DFT results

With r2SCAN, we obtain for PdPt3Ni6 (space group Pm) a volume of 12.7 Å³ per atom.
With HSE06, we obtain for a (110)-oriented As4 Bi1 La5 surface (space group I4/mmm, no. 139) (film thickness 12.4 Å) a near-Fermi-level density of states (DOS, window half-width ≈ 0.2 eV) of 0.035 states/eV per atom.
With WC, we obtain for a (0001)-oriented Cu2 Ni1 surface (space group P-3m1, no. 164) (film thickness 6.1 Å) a near-Fermi-level density of states (DOS, window half-width ≈ 0.2 eV) of 0.688 states/eV per atom.
Calculations on Hg_In (4-fold site) in ordered In1.5Al0.5Se3 (space group Cm, no. 8) (substitution level 1/12) with LDA (remark: doubtful: it includes the strain energy of another functional's geometry) yield a substitution energy E_sub of 1.62 eV.
Calculations on C2 In1 V5 (space group Immm, no. 71) with r2SCAN yield a θ_D from the mean sound velocity of 567.6 K.
Calculations on the (010) surface of V4Pd (space group Fmmm) (6.4 Å film) with r2SCAN yield a mean nearest-neighbour distance of 2.520 Å, a slab thickness d between the centres of the outermost atoms of 4.396 Å and a shortest interatomic distance of 2.465 Å.
Calculations on Cd_Au in Au1 In1 Ni1 Rh1 (space group F-43m, no. 216) (substitution level 1/8) with HSE06 yield a substitution energy E_sub of -0.52 eV.
Calculations on Nb_Zr^{0} in N3 Nb2 Zr1 (space group R32, no. 155) (pure-element reservoirs, 48-atom supercell) with r2SCAN yield a formation enthalpy of 1.07 eV.
With PBEsol, we obtain for Ca2 Pt3 Ru1 Si4 (space group P-4m2, no. 115) a near-Fermi-level density of states (DOS, window half-width ≈ 0.4 eV) of 0.380 states/eV per atom.
Calculations on Au_Ca^{0} in Au1 Ca2 Ga1 (space group P4/mmm, no. 123) (32-atom simulation cell) with r2SCAN yield a near-Fermi-level density of states (DOS, window half-width ≈ 0.4 eV) of 0.485 states/eV per atom.
With r2SCAN+rVV10, we obtain for a (100)-oriented Co2 Ni3 Pd1 surface (space group C2/m, no. 12) (film thickness 8.2 Å) (remark: doubtful: it includes the strain energy of another functional's geometry) a surface energy σ of 2.25 J m⁻².
With MACE-MPA-0 (machine-learned potential), we obtain for Mn3NiSe6 (space group R-3) an elastic constant C44 of 17.57 GPa, a maximum phonon frequency at Γ (simulation cell) of 216.8 1/cm, a Ni2Se3–Mn2Se3 mixing energy (R-3 endmembers as reference) of -3.046 meV per atom, a ν_H of 0.299, a polycrystalline longitudinal sound velocity of 3.479 km s⁻¹ and a transverse sound velocity v_t of the polycrystalline aggregate of 1.863 km s⁻¹.
With HISS, we obtain for a thin (11-20)-oriented layer of C2 Mo1 Sc1 (thickness: approx. 8 Å, indexing: ordered cell, substitution: Y for outermost Sc) a net magnetic moment μ of 0.15 μB per atom.
Calculations on the (100) surface of TiNb7 (space group I4/mmm) (4.6 Å film) with HSEsol yield a calculated bandgap of 0.00 eV. Experimentally, bulk Nb0.875Ti0.125 (alloy, Im-3m) has a band gap of 0 eV (a metal, no gap).
With r2SCAN+D3(BJ), we obtain for the (110) surface of HgS (space group P42/mnm) (12.7 Å film) a surface energy σ of 0.35 J m⁻².
With HSE06, we obtain for the (100) surface of AgIBr2 (space group C2/m) (3.7 Å film) a calculated smallest direct gap of 1.980 eV.
Calculations on v_Se^{0} (next to 2 Cu and 2 Pd) in Cu2 Pd1 Se4 (space group Imma, no. 74) (28-atom simulation cell) with r2SCAN yield a near-Fermi-level density of states (DOS, window half-width ≈ 0.4 eV) of 0.579 states/eV per atom.
Calculations on Ag3 Al4 Co1 (space group C222, no. 21) with LDA yield a near-Fermi-level density of states (DOS, window half-width ≈ 0.4 eV) of 0.380 states/eV per atom.
With r2SCAN, we obtain for Al1 Fe2 (space group I4_1/amd, no. 141) a calculated bandgap of 0.00 eV.
With PBEsol, we obtain for Ba_La (6-fold site) in Al4 La3 Si6 (space group P-3m1, no. 164) (substitution level 1/12) a substitution energy E_sub of 0.84 eV.
With BEEF-vdW, we obtain for B substituting for C in Nb4AlSnC2 (space group P-6m2) (1 in 8) a near-Fermi-level density of states (DOS, window half-width ≈ 0.4 eV) of 0.474 states/eV per atom.
Calculations on Cu2 La2 Mg1 (space group P4/mbm, no. 127) with PBEsol yield a near-Fermi-level density of states (DOS, window half-width ≈ 0.4 eV) of 0.902 states/eV per atom.
With WC, we obtain for a (110)-oriented Bi1 In1 Mg1 surface (space group F-43m, no. 216) (film thickness 5.0 Å) (remark: doubtful: it includes the strain energy of another functional's geometry) a surface energy σ of 0.57 J m⁻².
With r2SCAN, we obtain for As1 Cu1 Mg1 (space group P3m1, no. 156) a volume of 17.7 Å³ per atom. Experimentally, As1 Cu1 Mg1 (P4/nmm) has a volume of 16.31 Å³/atom (diffraction).
With r2SCAN, we obtain for Ga_Pd (11-fold site) in Pd2 Si1 (space group P31m, no. 157) (substitution level 1/18) a near-Fermi-level density of states (DOS, window half-width ≈ 0.4 eV) of 0.183 states/eV per atom.
With r2SCAN, we obtain for stannite Cu2HgSiTe4 a calculated largest energy gap near the Fermi level of 0.296 eV and a calculated ε(lowest unoccupied) − ε(highest occupied) of 0.296 eV.
With LDA, we obtain for Cu3Au-type Pt3Sn a near-Fermi-level density of states (DOS, window half-width ≈ 0.4 eV) of 0.325 states/eV per atom.
Calculations on Al1 Li2 Rh1 (space group F-43m, no. 216) with SCAN+rVV10 yield a volume of 12.9 Å³ per atom. When it is measured, the volume is 13.57 Å³/atom (diffraction).
With PBEsol, we obtain for ordered AgCl0.5I0.5 (space group I-42d, no. 122) a calculated bandgap of 1.12 eV.
Calculations on Y_i^{0} in Chevrel-phase YMo6S8 (30-atom simulation cell) with r2SCAN (remark: doubtful: the average over energy may be far from the value at the Fermi level itself, and can even change the other way) yield a near-Fermi-level density of states (DOS, window half-width ≈ 0.4 eV) of 0.185 states/eV per atom.
With PBEsol, we obtain for ordered CuIn0.5Al0.5Te2 (space group I-42m, no. 121) an elastic constant C33 of 75.24 GPa, an elastic constant C44 of 31.08 GPa, a ν_H of 0.315, a polycrystalline longitudinal sound velocity of 3.851 km s⁻¹, a transverse sound velocity v_t of the polycrystalline aggregate of 2.001 km s⁻¹ and a θ_D from the mean sound velocity of 219.2 K.
With HSE12, we obtain for the (001) facet of barite (BaSO4) (film thickness 10.7 Å) (remark: doubtful: it includes the strain energy of another functional's geometry) a surface energy σ of 0.35 J m⁻².